Calculated properties

When chalcopyrite CdSnP2 (I-42d) is calculated with hybrid DFT (HSE06), the calculated least direct gap is 1.20 eV and the calculated band gap with spin-orbit coupling is 1.19 eV. Experiment gives it a band gap of 1.17 eV (chalcopyrite) and a band gap of 1.17 eV (chalcopyrite, direct, lowest interband transition A).

We ran hybrid DFT (HSE06) on Pb2WO5 (P21/c) and found that its calculated least direct gap is 3.89 eV. When Pb2WO5 (C2/c) is measured, the band gap is 3.4 eV (powder, UV/Vis reflectance edge).

When SrCrReO6 (P312, trigonal) is calculated with hybrid DFT (HSE06), the calculated least direct gap is 2.44 eV.

We ran hybrid DFT (HSE06) on Ti2Sn3O10 (Cmm2, orthorhombic) and found that its calculated least direct gap is 3.59 eV.

We ran HSE06+D3 on InAsS3 (Cmc2_1, orthorhombic) and found that its calculated least direct gap is 2.00 eV, its density is 4.58 g/cm³ and its energy above competing phases is 31 meV/atom.

When CuAu-ordered Ga0.5Al0.5As (P-4m2, tetragonal) is calculated with r²SCANh, the calculated least direct gap is 2.06 eV, the calculated band gap with spin-orbit coupling is 1.85 eV, the density is 4.51 g/cm³ and the energy above competing phases is 5 meV/atom.

When CdAl2O4 (R-3, rhombohedral) is calculated with r²SCAN0, the calculated least direct gap is 5.70 eV, the density is 4.16 g/cm³ and the energy above competing phases is 11 meV/atom.

When CsNa2Be6(BO3)5 (C2) is calculated with hybrid DFT (HSE06), the calculated least direct gap is 6.19 eV.

When In3VO6 (R-3) is calculated with hybrid DFT (HSE06), the calculated least direct gap is 1.74 eV and the calculated band gap with spin-orbit coupling is 1.73 eV.

We ran r²SCANh on ordered Cs0.5Na0.5O (P6_3/mmc, hexagonal) and found that its calculated least direct gap is 3.00 eV, its calculated band gap with spin-orbit coupling is 2.97 eV, its density is 4.24 g/cm³ and its energy above competing phases is 45 meV/atom.

We ran hybrid DFT (HSE06) on ZnAlSbTe (R3m) and found that its calculated least direct gap is 2.05 eV.

We ran hybrid DFT (HSE06) on Mg2CdO3 (P-3m1, trigonal) and found that its calculated least direct gap is 3.81 eV.